Computed values

ZnMgCs2Sb2 (Ibam, no. 72) / r²SCAN+rVV10 / principal EFG component Vzz at the Cs site -1.20 ×10²¹ V/m² / Cs-site field-gradient asymmetry parameter 0.87 / magnitude of CQ(Cs) 0.100 MHz / highest Cs NQR frequency 0.020 MHz / principal EFG component Vzz at the Mg site -0.37 ×10²¹ V/m² / Mg-site field-gradient asymmetry parameter 0.78
YCrO4 (I4122) / r²SCAN+U / band-gap shift per unit pressure 1.8 meV/GPa / theoretical derivative of the band gap with respect to ln V -0.24 eV / theoretical direct-gap volume deformation potential aV 0.19 eV / volume scaling exponent of the magnetic moment 0.36 / bulk modulus (K) 135 GPa [experiment: YCrO4 (zircon, I41/amd): bulk modulus 136 GPa (powder, 300 K, high-pressure XRD)]
TiMnLu2O6 (P2_1/c, no. 14) / r²SCAN+U / Ti–O nearest-neighbor distance 1.94 Å / Mn–O nearest-neighbor distance 2.12 Å / Lu–O nearest-neighbor distance 2.17 Å
Ba2Ir2In (C2/c) / r2SCAN / elastic constant C46 0.7 GPa
Ga3Sr3Si (C2/m, no. 12) / r2SCAN / Sr 4d contribution to N(EF) in states per eV per Sr atom 0.41 / Ga 4s contribution to N(EF) in states per eV per Ga atom 0.034 / Ga 4p contribution to N(EF) in states per eV per Ga atom 0.44 / Si 3p contribution to N(EF) in states per eV per Si atom 0.25
Ga2GeTe4 (I-4, no. 82) / r²SCAN+rVV10 / Ga–Te nearest-neighbor distance 2.63 Å / Ge–Te nearest-neighbor distance 2.91 Å
Na2BeSnAs2 (P3m1) / r²SCAN shifted to the HSE06 gap / refractive index extrapolated to infinite wavelength 3.05 / optical permittivity ε_opt 9.29 / refractive index at 589 nm 3.92 / birefringence in the long-wavelength limit 0.434 / birefringence at a wavelength of 589 nm 0.786 / E_onset (direct absorption, α = 1/μm) 1.66 eV
TaN (I4_1md, no. 109) / r2SCAN / band-gap shift per unit pressure 2.5 meV/GPa / theoretical derivative of the band gap with respect to ln V -0.88 eV / theoretical direct-gap volume deformation potential aV -0.60 eV / bulk modulus (K) 358 GPa [experiment: TaN (P-6m2): bulk modulus 351 GPa (powder, in situ high-pressure X-ray diffraction)]
MgTiO4B (Pmc2_1, no. 26) / HSE06 / theoretical bandgap 2.92 eV
Ir2Hf2Y (I4/mmm, no. 139) / r2SCAN / G 35.4 GPa / E-modulus 98.5 GPa / Poisson ratio (ν) 0.39 / density ρ 12.7 g/cm³ / bulk modulus (K) 148 GPa / universal anisotropic index 0.87
RbLiTlF5 (C2/c) / r2SCAN / electron effective mass m* 0.93 m_e
U2CeO6 (P-3m1, no. 164) / r²SCAN+U / magnetization 0.38 T / spin polarization P at the Fermi energy 100 %
RbCsGeO2Se (C2/m, no. 12) / HSE06 / theoretical smallest direct gap 3.85 eV / theoretical band gap including spin-orbit coupling 3.80 eV
CdNiCs2H6 (Fm-3m, no. 225) / r2SCAN / valence-band separation Ev1 − Ev2 1.34 eV
InRb6P3S14 (C2/c, no. 15) / r²SCAN+rVV10 / electron DOS effective mass 5.1 m_e / effective density of states at the conduction band edge at room temperature 2.9e+20 per cm³ / energy of the next conduction band above the lowest one 0.00 eV / effective hole mass 4.5 m_e / hole DOS effective mass 4.1 m_e / effective valence band density of states (300 K) 2.1e+20 per cm³
Ti5FeIr6 (Immm) / r2SCAN / Ti 3d contribution to N(EF) in states per eV per Ti atom 0.52 / Fe 3d contribution to N(EF) in states per eV per Fe atom 0.55 / Ir 5d contribution to N(EF) in states per eV per Ir atom 0.22
NdZn11 (I41/amd) / r2SCAN / enthalpy of formation -0.26 eV atom⁻¹
Ba3GeSe4 (Pm, no. 6) / r²SCAN+SOC / spin splitting of the valence band 7 meV / VB spin-splitting coefficient α 0.16 eV Å / conduction-band spin splitting 83 meV
SrCoIrP2 (I-4m2) / r2SCAN / N(EF) 0.44 per eV per atom
WNiPb2O6 (Fm-3m, no. 225) / r²SCAN+U shifted to the HSE06 gap / E_onset (direct absorption, α = 10/μm) 4.19 eV / optical absorption coefficient for vertical transitions at a wavelength of 589 nm 0.00 per μm / η_max of an ideal 0.5 μm thick solar cell (direct transitions only) 0.1 %
Ca2MgPt3Al4 (P-4m2) / r2SCAN / N(EF) with SOC 0.46 per eV per atom / E_coh (SOC) 4.43 eV atom⁻¹
In2Be2HgI6 (P-1, no. 2) / r²SCAN+rVV10 / Bader volume averaged over Hg sites 39.1 Å³ / Bader volume averaged over Be sites 2.7 Å³ / Bader volume averaged over In sites 30.1 Å³ / Bader volume averaged over I sites 46.8 Å³
Sn2Sr (P-3m1, no. 164) / r2SCAN / reflectance (λ = 450 nm) 51 % / reflectance (λ = 550 nm) 52 % / reflectance (λ = 633 nm) 50 % / reflectance (λ = 650 nm) 49 %
La2SF4 (P4_2/mnm, no. 136) / r2SCAN / valence-band separation Ev1 − Ev2 0.00 eV
ScBeNaTe3 (Cmcm, no. 63) / r²SCAN+rVV10 shifted to the HSE06 gap / theoretical blueshift of the absorption onset from the bandgap 0.15 eV / E_onset (direct absorption, α = 10/μm) 2.16 eV / optical absorption coefficient for vertical transitions at a wavelength of 589 nm 7.7 per μm / η_max of an ideal 0.5 μm thick solar cell (direct transitions only) 26.0 %
BaCu2Sb2 (I4/mmm) / r2SCAN / mean ε2 over 800–2500 nm (interband only, no Drude term) 12
Sn3(P2O7)2 (P21/c) / r2SCAN / theoretical smallest direct gap 4.10 eV / theoretical band gap including spin-orbit coupling 4.05 eV
MnPb2SbO8 (C2/m, no. 12) / r2SCAN / principal EFG component Vzz at the Sb site -9.99 ×10²¹ V/m² / Sb-site field-gradient asymmetry parameter 0.92 / magnitude of CQ(Sb) 131 MHz / highest Sb NQR frequency 35.2 MHz
Tb5Tl3 (I4/mcm) / r2SCAN / Tb 5d contribution to N(EF) in states per eV per Tb atom 0.56 / Tl 6s contribution to N(EF) in states per eV per Tl atom 0.012 / Tl 6p contribution to N(EF) in states per eV per Tl atom 0.29
GeOSe (P2_1/c, no. 14) / r²SCAN+rVV10 / principal EFG component Vzz at the Ge site -2.92 ×10²¹ V/m² / Ge-site field-gradient asymmetry parameter 0.20 / magnitude of CQ(Ge) 13.8 MHz / highest Ge NQR frequency 2.30 MHz / principal EFG component Vzz at the O site 12.1 ×10²¹ V/m² / O-site field-gradient asymmetry parameter 0.51
yavapaiite-type BaTiP2O8 / r2SCAN / bulk modulus K 70 GPa
orthorhombic CoMnSi / r2SCAN / volume 12.0 Å³/atom [experiment: volume 12.27 Å³/atom (diffraction)]